DFT results

compound  space group  functional  volume per atom [A^3/atom]  lab value
TiAg2Al  Fm-3m  r2SCAN meta-GGA  16.4  -
manganese aluminum boride MAB phase  Cmmm  SevenNet-l3i5 (machine-learned potential)  9.1  volume 9.35 Å³/atom (diffraction)